Computed values

orthorhombic ordered Ba0.5Ca0.5Mg0.75Cd0.25 [Cmm2, orthorhombic] ((2+2) SL) was studied in r²SCAN+SOC, where its E_form equals -0.11 eV atom⁻¹.
Within rVV10, HfTaTeSSe2 [Pm] (2 + 2 superlattice) is found to have an E_form of -0.94 eV atom⁻¹.
FeCo2Ni2Pt [Cm] (2 + 2 superlattice) was studied in PBEsol (remark: doubtful), where its E_form equals -0.07 eV atom⁻¹.
monoclinic Cs2NiRhS4 [P2/m, monoclinic] ((1+1) SL) was studied in PBEsol, where its E_form equals -0.66 eV atom⁻¹.
tetragonal LaRuGe [P4/nmm, tetragonal] was studied in PBEsol, where its E_form equals -0.69 eV atom⁻¹.
Within SevenNet-0 (machine-learned potential), tetragonal TaPd2Ni [I4/mmm, tetragonal] is found to have an E_form of -0.42 eV atom⁻¹.
Within HSE06, monoclinic TaNb2In [P2/m, monoclinic] ((1+1) SL) is found to have an E_form of 0.17 eV atom⁻¹.
Within PET-OMat-S (machine-learned potential), Ni6SnSb [R-3m] (2 + 2 superlattice) is found to have an E_form of -0.17 eV atom⁻¹.
Within r²SCAN+rVV10, tetragonal ordered Sr0.5Ca0.5MoO4 [I-4, tetragonal] ((1+1) SL) (remark: doubtful: it includes the strain energy of another functional's geometry) is found to have an E_form of -2.84 eV atom⁻¹.
Within r²SCAN+D3(BJ), trigonal ZrTaSTe3 [P3m1, trigonal] is found to have an E_form of -0.91 eV atom⁻¹.
Within PET-OMAD-S (machine-learned potential), tetragonal Hf2Rh3 [I4/mmm, tetragonal] is found to have an E_form of -0.79 eV atom⁻¹.
Within LDA, SnGe4C [Cm] (remark: doubtful: it includes the strain energy of another functional's geometry) is found to have an E_form of 0.39 eV atom⁻¹.
rhombohedral ordered Na0.5Li0.5CaCl3 [R3, rhombohedral] ((1+1) SL) was studied in r2SCAN, where its E_form equals -2.45 eV atom⁻¹.
Within r2SCAN, a 2D sheet of Ni2AsSe2 (remark: doubtful: it includes the strain energy of another functional's geometry) is found to have an E_form of -0.31 eV atom⁻¹.
Within HSE06, tetragonal ordered Hf2AuAl0.5In0.5 [P4/mmm, tetragonal] ((1+1) SL) (remark: doubtful: it includes the strain energy of another functional's geometry) is found to have an E_form of -0.36 eV atom⁻¹.
orthorhombic ordered Sn0.5Si0.5O2 [Cmmm, orthorhombic] was studied in HSE06, where its E_form equals -2.12 eV atom⁻¹.
orthorhombic CaUSi4 [Pmma, orthorhombic] ((2+2) SL) was studied in PBEsol (remark: not the ground state), where its E_form equals -0.33 eV atom⁻¹.
Within PET-MAD-S 1.6 (machine-learned potential), tetragonal NbMo2Al [P4/mmm, tetragonal] is found to have an E_form of -0.10 eV atom⁻¹.
B2 PdCu was studied in HSE06, where its E_form equals -0.22 eV atom⁻¹. In the lab, it shows a formation enthalpy of -25.3 kJ/mol.
tetragonal ZrNi2SiGe [I4mm, tetragonal] ((1+1) SL) was studied in PBEsol, where its E_form equals -0.77 eV atom⁻¹.
Within PBEsol, rhombohedral Ti3Ag3Pt2 [R-3m, rhombohedral] ((1+1) SL) is found to have an E_form of -0.22 eV atom⁻¹.
Within HSE06, hexagonal CaAg2 [P6/mmm, hexagonal] (remark: doubtful: it includes the strain energy of another functional's geometry) is found to have an E_form of -0.23 eV atom⁻¹. Experiment gives CaAg2 (Imma) a formation enthalpy of -72 kJ/mol (by solution calorimetry).
Within rev-vdW-DF2, monoclinic ZrTaNbMoS8 [Pm, monoclinic] ((2+2) SL) is found to have an E_form of -1.20 eV atom⁻¹.
Within RPA@PBEsol, B19 TiPd [Pmma, orthorhombic] (remark: doubtful: it includes the strain energy of another functional's geometry) is found to have an E_form of -0.57 eV atom⁻¹.